Within r2SCAN+U, Ca2MnTaO6 [P21/m] is found to have a maximum atomic magnetic moment μ<sub>max</sub> of 3.39 Bohr magnetons, a saturation magnetisation μ_0M_s of 0.00 T and an energetic preference for ferromagnetism over the lowest-lying alternative ordering of -3 meV per magnetic atom.

Within r²SCAN, orthorhombic Ba<sub>5</sub>Mn<sub>5</sub>O<sub>14</sub> [Ama2, #40] is found to have a maximum atomic magnetic moment μ<sub>max</sub> of 3.00 Bohr magnetons, a saturation magnetisation μ_0M_s of 0.00 T and an energetic preference for ferromagnetism over the lowest-lying alternative ordering of -83 meV per magnetic atom.

monoclinic SrCaYRuO<sub>6</sub> [P2<sub>1</sub>, #4] was studied in r²SCAN, where its maximum atomic magnetic moment μ<sub>max</sub> equals 1.60 Bohr magnetons, its saturation magnetisation μ_0M_s equals 0.00 T and its energetic preference for ferromagnetism over the lowest-lying alternative ordering equals -29 meV per magnetic atom.

Within HSE06, Cu6CrO8 [Fm-3m] is found to have a maximum atomic magnetic moment μ<sub>max</sub> of 2.08 Bohr magnetons, a saturation magnetisation μ_0M_s of 0.00 T and an energetic preference for ferromagnetism over the lowest-lying alternative ordering of -1 meV per magnetic atom.

Within r²SCAN, triclinic Mg<sub>3</sub>FeO<sub>6</sub> [P1, #1] is found to have a maximum atomic magnetic moment μ<sub>max</sub> of 2.41 Bohr magnetons and a saturation magnetisation μ_0M_s of 0.00 T.

orthorhombic Na<sub>2</sub>CoSe<sub>2</sub> [Ibam, #72] was studied in r²SCAN, where its maximum atomic magnetic moment μ<sub>max</sub> equals 2.23 Bohr magnetons and its saturation magnetisation μ_0M_s equals 0.00 T.

tetragonal TiMnPt<sub>2</sub> [P4/mmm, #123] was studied in r²SCAN, where its maximum atomic magnetic moment μ<sub>max</sub> equals 4.08 Bohr magnetons, its saturation magnetisation μ_0M_s equals 0.13 T, its modulus of the electron spin polarization P(E<sub>F</sub>) equals 20 % and its energetic preference for ferromagnetism over the lowest-lying alternative ordering equals -131 meV per magnetic atom.

Within r²SCAN, monoclinic Fe<sub>9</sub>Ge [C2/m, #12] is found to have a maximum atomic magnetic moment μ<sub>max</sub> of 2.74 Bohr magnetons, a saturation magnetisation μ_0M_s of 2.26 T, a modulus of the electron spin polarization P(E<sub>F</sub>) of 18 % and an energetic preference for ferromagnetism over the lowest-lying alternative ordering of 117 meV per magnetic atom.

Within r²SCAN, cubic Ti<sub>6</sub>PdGe [Pm-3, #200] (remark: the magnetic order is undecided) is found to have a maximum atomic magnetic moment μ<sub>max</sub> of 0.06 Bohr magnetons, a saturation magnetisation μ_0M_s of 0.05 T, a modulus of the electron spin polarization P(E<sub>F</sub>) of 14 % and an energetic preference for ferromagnetism over the lowest-lying alternative ordering of 1 meV per magnetic atom.

hexagonal CeMgGa [P-62m, #189] was studied in r²SCAN (remark: the magnetic order is undecided), where its maximum atomic magnetic moment μ<sub>max</sub> equals 1.04 Bohr magnetons, its saturation magnetisation μ_0M_s equals 0.00 T and its modulus of the electron spin polarization P(E<sub>F</sub>) equals 0.00 %.

Within r²SCAN, LuFeB4 [Pbam] (remark: the magnetic order is undecided) is found to have a maximum atomic magnetic moment μ<sub>max</sub> of 1.42 Bohr magnetons, a saturation magnetisation μ_0M_s of 0.00 T, a modulus of the electron spin polarization P(E<sub>F</sub>) of 0.00 % and an energetic preference for ferromagnetism over the lowest-lying alternative ordering of -3 meV per magnetic atom.

Within r²SCAN, MnIr2 [Cmcm] is found to have a maximum atomic magnetic moment μ<sub>max</sub> of 3.34 Bohr magnetons, a saturation magnetisation μ_0M_s of 0.00 T, a modulus of the electron spin polarization P(E<sub>F</sub>) of 0.00 % and an energetic preference for ferromagnetism over the lowest-lying alternative ordering of -221 meV per magnetic atom.

Within r²SCAN, YMn2Ge2 [I4/mmm] is found to have a maximum atomic magnetic moment μ<sub>max</sub> of 3.54 Bohr magnetons, a saturation magnetisation μ_0M_s of 0.00 T, a modulus of the electron spin polarization P(E<sub>F</sub>) of 0.00 % and an energetic preference for ferromagnetism over the lowest-lying alternative ordering of -52 meV per magnetic atom. Measurements on YMn2Ge2 (I4/mmm) find an ordered moment of 2.23 μB (for Mn, 2 K, neutron powder diffraction).

orthorhombic CrNiP [Pnma, #62] was studied in r²SCAN, where its maximum atomic magnetic moment μ<sub>max</sub> equals 2.83 Bohr magnetons, its saturation magnetisation μ_0M_s equals 0.99 T, its modulus of the electron spin polarization P(E<sub>F</sub>) equals 75 % and its energetic preference for ferromagnetism over the lowest-lying alternative ordering equals 69 meV per magnetic atom. When it is measured, the net moment is 0.272 μB/atom (with 9.7% by weight of a second CrNiP phase, at 4.2 K, from an Arrott plot of magnetisation, on a polycrystal).

orthorhombic Cr<sub>2</sub>B<sub>3</sub> [Cmcm, #63] was studied in r²SCAN, where its maximum atomic magnetic moment μ<sub>max</sub> equals 1.70 Bohr magnetons, its saturation magnetisation μ_0M_s equals 0.00 T and its modulus of the electron spin polarization P(E<sub>F</sub>) equals 0.00 %.

Within r²SCAN, orthorhombic Cr<sub>3</sub>GeC [Cmcm, #63] is found to have a maximum atomic magnetic moment μ<sub>max</sub> of 1.99 Bohr magnetons, a saturation magnetisation μ_0M_s of 0.00 T, a modulus of the electron spin polarization P(E<sub>F</sub>) of 0.00 % and an energetic preference for ferromagnetism over the lowest-lying alternative ordering of -115 meV per magnetic atom.

rhombohedral NiGeO<sub>3</sub> [R-3, #148] was studied in r2SCAN+U+rVV10, where its maximum atomic magnetic moment μ<sub>max</sub> equals 1.69 Bohr magnetons, its saturation magnetisation μ_0M_s equals 0.00 T and its energetic preference for ferromagnetism over the lowest-lying alternative ordering equals -3 meV per magnetic atom.

Within r2SCAN+U, rhombohedral ZnNi<sub>4</sub>O<sub>8</sub> [R-3m, #166] is found to have a maximum atomic magnetic moment μ<sub>max</sub> of 1.68 Bohr magnetons, a saturation magnetisation μ_0M_s of 0.00 T and an energetic preference for ferromagnetism over the lowest-lying alternative ordering of -11 meV per magnetic atom.

monoclinic NiAlW<sub>2</sub>O<sub>8</sub> [P2, #3] was studied in r2SCAN+U, where its maximum atomic magnetic moment μ<sub>max</sub> equals 1.70 Bohr magnetons, its saturation magnetisation μ_0M_s equals 0.09 T and its energetic preference for ferromagnetism over the lowest-lying alternative ordering equals 1 meV per magnetic atom.

cubic CaCu<sub>3</sub>Ge<sub>4</sub>O<sub>12</sub> [Im-3, #204] was studied in r2SCAN+U, where its maximum atomic magnetic moment μ<sub>max</sub> equals 0.71 Bohr magnetons, its saturation magnetisation μ_0M_s equals 0.19 T and its energetic preference for ferromagnetism over the lowest-lying alternative ordering equals 1 meV per magnetic atom. In the lab, CaCu3Ge4O12 (Im-3) shows an ordered moment of 1.1 μB (polycrystal, for Cu, 5 K, SQUID saturation magnetization per Cu).

Within r²SCAN, tetragonal Fe<sub>3</sub>Co<sub>7</sub> [P4/mmm, #123] is found to have a maximum atomic magnetic moment μ<sub>max</sub> of 3.06 Bohr magnetons, a saturation magnetisation μ_0M_s of 2.27 T, a modulus of the electron spin polarization P(E<sub>F</sub>) of 51 % and an energetic preference for ferromagnetism over the lowest-lying alternative ordering of 123 meV per magnetic atom. Experimentally, Fe3Co7 (Im-3m) has a saturation magnetisation of 1.933 T (298 K).

cubic Ti<sub>6</sub>ZnSn [Pm-3, #200] was studied in r²SCAN, where its maximum atomic magnetic moment μ<sub>max</sub> equals 0.55 Bohr magnetons, its saturation magnetisation μ_0M_s equals 0.00 T, its modulus of the electron spin polarization P(E<sub>F</sub>) equals 0.00 % and its energetic preference for ferromagnetism over the lowest-lying alternative ordering equals -10 meV per magnetic atom.

Within r2SCAN+U, tetragonal Ba<sub>4</sub>Nd<sub>4</sub>Cu<sub>4</sub>MnTi<sub>3</sub>O<sub>22</sub> [P4mm, #99] (remark: 4f moments left out; the magnetic order is undecided) is found to have a maximum atomic magnetic moment μ<sub>max</sub> of 2.52 Bohr magnetons, a saturation magnetisation μ_0M_s of 0.07 T and an energetic preference for ferromagnetism over the lowest-lying alternative ordering of -138 meV per magnetic atom.

monoclinic In<sub>2</sub>V<sub>2</sub>O<sub>7</sub> [C2/m, #12] was studied in HSE06, where its maximum atomic magnetic moment μ<sub>max</sub> equals 0.76 Bohr magnetons and its saturation magnetisation μ_0M_s equals 0.16 T.

Within r²SCAN, monoclinic MnZnSb [P2<sub>1</sub>/m, #11] is found to have a maximum atomic magnetic moment μ<sub>max</sub> of 3.66 Bohr magnetons, a saturation magnetisation μ_0M_s of 0.00 T, a modulus of the electron spin polarization P(E<sub>F</sub>) of 0.00 % and an energetic preference for ferromagnetism over the lowest-lying alternative ordering of -20 meV per magnetic atom.

B2 TaRu [Pm-3m, #221] was studied in r²SCAN, where its maximum atomic magnetic moment μ<sub>max</sub> equals 0.51 Bohr magnetons, its saturation magnetisation μ_0M_s equals 0.20 T, its modulus of the electron spin polarization P(E<sub>F</sub>) equals 59 % and its energetic preference for ferromagnetism over the lowest-lying alternative ordering equals 4.6 meV per magnetic atom.

Within r2SCAN+U, rhombohedral La<sub>7</sub>Mo<sub>7</sub>O<sub>30</sub> [R-3, #148] (remark: the magnetic order is undecided) is found to have a maximum atomic magnetic moment μ<sub>max</sub> of 1.67 Bohr magnetons, a saturation magnetisation μ_0M_s of 0.06 T and an energetic preference for ferromagnetism over the lowest-lying alternative ordering of 0.0 meV per magnetic atom.

CaCo4(TeO3)4Cl2 [C2/c] was studied in r2SCAN+U+rVV10, where its maximum atomic magnetic moment μ<sub>max</sub> equals 2.59 Bohr magnetons, its saturation magnetisation μ_0M_s equals 0.00 T and its energetic preference for ferromagnetism over the lowest-lying alternative ordering equals -4 meV per magnetic atom.

Ba3Fe2O6 [I4/mmm] was studied in r2SCAN+U, where its maximum atomic magnetic moment μ<sub>max</sub> equals 3.72 Bohr magnetons, its saturation magnetisation μ_0M_s equals 0.00 T and its energetic preference for ferromagnetism over the lowest-lying alternative ordering equals -168 meV per magnetic atom.

Within r²SCAN, hexagonal LiGdZn<sub>2</sub>Ge<sub>2</sub> [P6<sub>3</sub>/mmc, #194] (remark: the magnetic order is undecided) is found to have a maximum atomic magnetic moment μ<sub>max</sub> of 7.09 Bohr magnetons, a saturation magnetisation μ_0M_s of 0.78 T, a modulus of the electron spin polarization P(E<sub>F</sub>) of 37 % and an energetic preference for ferromagnetism over the lowest-lying alternative ordering of -1 meV per magnetic atom.

cubic MnPd<sub>7</sub> [Fm-3m, #225] was studied in r²SCAN, where its maximum atomic magnetic moment μ<sub>max</sub> equals 4.27 Bohr magnetons, its saturation magnetisation μ_0M_s equals 0.63 T, its modulus of the electron spin polarization P(E<sub>F</sub>) equals 56 % and its energetic preference for ferromagnetism over the lowest-lying alternative ordering equals 24 meV per magnetic atom.

triclinic Rb<sub>4</sub>CuSi<sub>2</sub>O<sub>7</sub> [P-1, #2] was studied in r2SCAN+U, where its maximum atomic magnetic moment μ<sub>max</sub> equals 0.63 Bohr magnetons, its saturation magnetisation μ_0M_s equals 0.00 T and its energetic preference for ferromagnetism over the lowest-lying alternative ordering equals -1 meV per magnetic atom.